First-principles data

[GW (G₀W₀@PBE)] InN3Sc2 [P-3m1], +1% biaxial strain parallel to (0001): calculated direct band gap = 3.235 eV
[optB88-vdW] Mg3ZnSi4N8 [P1]: calculated direct band gap = 4.117 eV
[HSE06@PBE] alpha-Ga2O3 [R-3c], +2% uniaxial strain along [0001], other dimensions held: calculated direct band gap = 4.367 eV [experimental value: unstrained Ga2O3 (corundum, R-3c): smallest direct gap 5.32 eV]
[PBE+D3(BJ)] CdO2Sn [P4mm], constrained to the SnZnO2 lattice: calculated direct band gap = 0.957 eV
[HSE06@PBE] ordered Sn0.5Ge0.5O2 [I-4]: calculated direct band gap = 4.554 eV
[GW (G₀W₀@PBE)] cubic BaCl2 [Fm-3m], under uniaxial strain of +1% in the [001] direction: calculated direct band gap = 7.938 eV
[DFT (LDA)] Cl6Pb2Sr [I4/mmm]: calculated direct band gap = 2.734 eV
[LDA (VWN)] PtSe2, 2D slab: calculated direct band gap = 1.528 eV
[HSEsol] HfZrTi2O8 [Pmm2]: calculated direct band gap = 3.758 eV
[DFT-r2SCAN] Al2Ga3InP6 [P3m1]: calculated direct band gap = 1.674 eV
[HSE06@PBE] Ge6Si5Sn [P-4m2], [110], [001] shear strain component = +3.38%: calculated direct band gap = 0.772 eV
[B3PW91] ordered Cd0.5Hg0.5S [P3m1]: calculated direct band gap = 1.366 eV
[DFT (LDA)] 2H-AlCuO2: calculated direct band gap = 2.568 eV
[DFT-PBE] Ge3HfN8Si2 [Pm]: calculated direct band gap = 2.279 eV
[DFT-r2SCAN] M'-LuO4Ta [P2/c], under uniaxial strain of +1.5% in the [010] direction: calculated direct band gap = 4.917 eV
[DFT-HSE06] Mg2TeS [P-4m2]: calculated direct band gap = 2.558 eV
[DFT-HSE06] half-Heusler BiLuNi (remark: doubtful: the run may have ended in a false, metastable or unconverged electronic or spin state): calculated direct band gap = 0.982 eV
[DFT (LDA)] Sn3S2Se4, sheet: calculated direct band gap = 0.790 eV
[DFT (LDA)] Cl2Pb [P42/mnm]: calculated direct band gap = 2.926 eV [experimental value: Cl2Pb (Pnma): band gap 4.86 eV (probably a direct gap, at an unstated temperature, from optical spectra, on microcrystals embedded in NaCl)]
[HSE03] MgGeO2 [P4/nmm]: calculated direct band gap = 1.883 eV
[PBE0] ordered Hf0.5Zr0.5O2 [P21/m]: calculated direct band gap = 6.890 eV
[DFT-HSE06] P2S5 [Fdd2]: calculated direct band gap = 2.585 eV
[DFT-PBEsol] BiNaO6Zr2 [P4mm]: calculated direct band gap = 2.740 eV
[B3LYP] AlSb, under uniaxial strain of -3% in the [001] direction: calculated direct band gap = 2.869 eV [experimental value: unstrained AlSb (F-43m): smallest direct gap 2.22 eV (300 K)]